Q: What does PET-OMat-S (machine-learned potential) give for rhombohedral silver chromium disulfide (space group #160) (biaxially strained by -1.5% in the (0001) plane)?
A: The average volume per atom is 18.2 Å3/atom.
Experiment gives unstrained AgCrS2 (R3m) a volume of 18.11 Å³/atom (diffraction).

Task: estimate the SevenNet-0 (machine-learned potential) result for Ca2ZnF6 (space group Immm).
Answer: formation energy -3.30 eV/atom

Q: What does MACE-MPA-0 (machine-learned potential) give for SnSiO4 (space group F222) (-2% biaxial strain in the (001) plane)?
A: The total energy per atom referenced to zero strain is 3.042 meV atom⁻¹ and the average of the two in-plane principal stresses (tension taken as positive) is -1.370 GPa.

Task: estimate the PBEsol result for β-magnesium arsenide (biaxially strained by -1% in the (10$\bar{1}$0) plane) (remark: doubtful: the k-points may have missed a band edge, or a crossing of bands).
Answer: electron effective mass m* 0.31 m_0

Task: estimate the PBE result for GaAl3B2P6 (space group Cm).
Answer: formation energy -0.34 eV/atom

Task: estimate the GW (G0W0 from PBE) result for GeSiO4 (space group Cmmm) (+1.5% uniaxial strain along [100], other dimensions held).
Answer: calculated minimum direct band gap 5.339 eV

Task: estimate the PET-MAD-S 1.6+D3(BJ) (machine-learned potential) result for Mg2Cl3Br (space group P3m1) (remark: without LO-TO splitting).
Answer: ω$_{max}$(Γ) 385 cm^-1

Q: What does LAK give for orthorhombic MnW (space group #65) (shear strain of +3.38% between the [100] and [001] directions)?
A: The net magnetic moment μ is 1.14 μB per atom.

Q: What does PBE give for Ba2HfReO6 (space group P4/mmm)?
A: The average volume per atom is 14.1 Å3/atom.

Task: estimate the PBE+D3(BJ) result for SbInSe2Te (space group R3m).
Answer: C$_{44}$ 9.42 GPa and Voigt-Reuss-Hill Poisson ratio ν$_{VRH}$ 0.331

Q: What does PBEsol give for orthorhombic Co$_{4}$Ru$_{2}$MoW (space group #38) (biaxially strained by +2% in the (001) plane)?
A: The density of electronic states g(E) within roughly 0.2 eV on either side of the Fermi level is 0.865 states/eV per atom, the total energy per atom referenced to zero strain is 17.65 meV atom⁻¹ and the average of the two in-plane principal stresses (tension taken as positive) is 11.45 GPa.

Task: estimate the PBEsol result for cubic Au$_{3}$Pd (space group #221) (with the lattice vectors of NiAu$_{3}$) (remark: doubtful).
Answer: average Fermi velocity 9.717 10⁵ m/s